{"compound": "BiRh₂", "space_group": "#225", "system": "Pb_Bi, 1 in 8", "method": "rSCAN", "remark": "doubtful: it includes the strain energy of another functional's geometry", "substitution energy [eV]": 0.5}
{"compound": "(100) SnPd₂Ge surface", "space_group": "#31", "system": "3.6 Å film", "method": "DFT (LDA)", "mean distance to the nearest neighbour [Å]": 2.467, "distance between the film's outermost nuclei [Å]": 3.002, "shortest distance between two atoms [Å]": 2.409}
{"compound": "Heusler InCu₂Sc", "space_group": "#225", "method": "WC", "remark": "doubtful: it includes the strain energy of another functional's geometry", "energy of formation [eV per atom]": -0.3}
{"compound": "(010) Al₂GaAsSb₂ surface", "space_group": "#44", "system": "19.1 Å film", "method": "DFT-PBE", "remark": "doubtful: it includes the strain energy of another functional's geometry", "surface energy [J/m²]": 0.6}
{"compound": "GaInSe₂", "space_group": "#164", "system": "2D sheet, 1 layer", "method": "DFT (LDA)", "cleavage energy [J/m²]": 0.2}
{"compound": "TaW", "system": "(010) film, about 12 Å thick ({110} on the underlying cubic axes)", "method": "DFT (LDA)", "work function [eV]": 5.0}
{"compound": "Mn₂MoSi", "space_group": "#225", "system": "neutral Mn_Si, 32-atom cell, from the pure elements", "method": "rev-vdW-DF2", "remark": "doubtful: it includes the strain energy of another functional's geometry", "defect formation energy [eV]": 1.1}
{"compound": "(110) NiCoFe₂ surface", "space_group": "#123", "system": "6.0 Å film", "method": "EAM (force field)", "surface energy [J/m²]": 1.7}
{"compound": "AlCo", "system": "(001) thin film, about 12 Å thick (on the ordered crystal's own axes)", "method": "DFT-PBEsol", "work function [eV]": 4.4}
{"compound": "ZrTi", "system": "(100) thin film, about 8 Å thick ({11-20} on the underlying hexagonal axes), with Nb for the outermost Ti", "method": "DFT-PBEsol", "work function [eV]": 3.5}
{"compound": "PbSiGe₂", "space_group": "#115", "method": "PET-MAD-S 1.6 (machine-learned potential)", "volume [Å³ per atom]": 26}
{"compound": "ellisite (Tl₃AsS₃)", "method": "DFT-PBE", "lattice constant a [Å]": 9.859, "lattice constant c [Å]": 7.294, "density [g/cm³]": 6.363, "mean distance to the nearest neighbour [Å]": 2.616, "mean distance from S to its nearest neighbour [Å]": 2.283, "lab value": "a = 9.571, c = 6.989 Å (single crystal, single-crystal diffraction), density 7.18 g/cm³ (ellisite, calculated from X-ray cell)"}
{"compound": "CaMg", "system": "(11-20) film, about 7 Å thick ({110} on the underlying cubic axes), with Li for the outermost Ca", "method": "DFT (LDA)", "work function [eV]": 3.3}
{"compound": "TiMoN2", "space_group": "P-6m2", "system": "(11-20) surface, 7.1 Å film", "method": "DFT-PBE", "density of states within about 0.2 eV of the Fermi level [states/eV per atom]": 0.649}
{"compound": "Cr₄O₄Br₃Cl", "system": "2D sheet", "method": "DFT-PBEsol", "mean distance to the nearest neighbour [Å]": 2.114, "height between the outermost atoms [Å]": 5.344, "lattice constant a [Å]": 6.457, "lattice constant b [Å]": 7.664, "mean distance from Br to its 2 nearest neighbours [Å]": 2.450, "mean distance from Cl to its 2 nearest neighbours [Å]": 2.307}
{"compound": "(001) Zr₄HfN₅ surface", "space_group": "#87", "system": "6.8 Å film", "method": "DFT-PBEsol", "surface energy [J/m²]": 1.6}